First-principles data

[DFT-PBEsol] aluminum tantalate in Pbcn, temperature: 300, grain: 10: lattice thermal conductivity along c at 300 K by the Boltzmann equation in PBEsol = 12.05 W/(m K) [expt.: AlTaO4 (C2/m): thermal conductivity 3.9 W/(m K) (polycrystal, 94.5% dense, 298 K, laser flash with DSC heat capacity)]
[r²SCAN+rVV10] CsLuBeTe3 in Cmcm: density = 5.76 g/cm³, energy above competing phases = 10 meV/atom, cohesive energy = 3.99 eV/atom